DFT results

klockmannite CuSe in P63/mmc, #194 by PET-MAD (a learned potential that was trained on r2SCAN), at its own relaxed structure and not DFT's → volume 19.9 Å³/atom; vs lab value: volume = 19.31 Å³/atom (diffraction)